According to DFT (PBEsol), monoclinic Ni2Mg2Si3 [C2/m] has a volume of 14 Å^3/atom.
At the PET-OMat-S (machine-learned potential) level, AgRu2Al3In [Amm2] shows a volume of 16 Å^3/atom.
At the r2SCAN+D3(BJ) level, orthorhombic AgS2TaO7 [Cmcm] (biaxial ε∥ = +0.8%, (100) plane) shows a volume of 14 Å^3/atom.
According to DFT (PBEsol), rhombohedral NbTlBa2O6 [R-3] (-0.8% uniaxial strain parallel to [0001]) has a volume of 15 Å^3/atom.
According to SevenNet-0 (machine-learned potential), tetragonal Ga2S2Te [I41md] (biaxial ε∥ = -2%, (110) plane) has a volume of 26 Å^3/atom.
At the rev-vdW-DF2 level, monoclinic InLaCl6 [C2/c] shows a volume of 30 Å^3/atom.
At the MACE-MPA-0 (machine-learned potential) level, rhombohedral Ni3PtFe2 [R-3m] shows a volume of 12 Å^3/atom.
According to DFT (PBEsol), tetragonal PbCdP2 [P-4m2] has a volume of 27 Å^3/atom.
According to DFT (PBEsol), hexagonal SnZnY [P63/mmc] has a volume of 22 Å^3/atom.
At the HSEsol+SOC level, Zn2InAs2 [I4/mmm] shows a volume of 21 Å^3/atom.
According to rev-vdW-DF2, tetragonal LiRbSe [P4/nmm] has a volume of 27 Å^3/atom.
At the PET-OMat-S (machine-learned potential) level, CaPdSb [P63/mmc] shows a volume of 25 Å^3/atom.
According to rVV10, tetragonal Co2PdRu2Mn [P4mm] (remark: not the ground state) has a volume of 13 Å^3/atom.
At the EAM (force field) level, rhombohedral AlNi [R-3m] shows a volume of 12 Å^3/atom. As measured, AlNi (Pm-3m) has a volume of 11.96 Å³/atom (diffraction).
According to optPBE-vdW, cubic CoV4Nb [F-43m] has a volume of 14 Å^3/atom.
According to AM05, L10 RhV (at a pressure of 6 GPa) has a volume of 13 Å^3/atom. Experimentally, RhV (P4/mmm) at ambient pressure has a volume of 13.58 Å³/atom (diffraction).
At the MACE-MPA-0 (machine-learned potential) level, cubic IrRuHf2 [Fm-3m] shows a volume of 17 Å^3/atom.
According to DFT (PBEsol), tetragonal Cu4Pd5 [I4/mmm] (biaxial ε∥ = +1%, (100) plane) has a volume of 13 Å^3/atom.
At the WC level, LiMnBiO [Pmma] shows a volume of 17 Å^3/atom.
At the DFT (PBEsol) level, tetragonal Hg4PbS5 [I4/mmm] (at a pressure of 1 GPa) shows a volume of 21 Å^3/atom.
At the GFN1-xTB (tight binding) level, orthorhombic GaAg7 [Fmmm] shows a volume of 19 Å^3/atom.
At the r2SCAN meta-GGA level, tetragonal GaAlRe2Si2 [P4mm] shows a volume of 14 Å^3/atom.
At the r2SCAN meta-GGA level, cubic InRhRuHf [P-43m] (biaxial ε∥ = +1.5%, (111) plane) shows a volume of 17 Å^3/atom.
According to HSE06 hybrid DFT, MgZr3O [Cmcm] has a volume of 18 Å^3/atom.